First-principles data

| crystal | symmetry | system | method | result | experiment |
|---|---|---|---|---|---|
| Rb3DyV2O8 | P-3m1 | - | r2SCAN | nearest neighbours (V–O) 1.65 Å; nearest neighbours (Dy–O) 2.26 Å; nearest neighbours (Rb–O) 2.73 Å | - |
| MgFeRhPt | F-43m | - | r²SCAN+SOC | spin magnetisation 0.89 T | - |
| Ba6Sr2RhAu | Fm-3m | 197Au Mössbauer spectrum | r2SCAN | quadrupole splitting (Au) 0.00 mm/s | - |
| wurtzite cadmium selenide | - | - | r²SCAN+rVV10 | bulk over shear modulus 3.84; longitudinal sound speed 3.60 km/s; transverse sound speed 1.58 km/s; mean sound speed 1.79 km/s; Debye temperature 175 K; minimum lattice thermal conductivity 0.40 W/(m K) | longitudinal speed of sound = 3.86 km/s (300 K), transverse speed of sound = 1.54 km/s (single crystal, 300 K, piezoelectrically active shear mode), mean speed of sound = 1.831 km/s (polycrystal, 295 K, ultrasonic pulse-echo), Debye temperature = 181 K |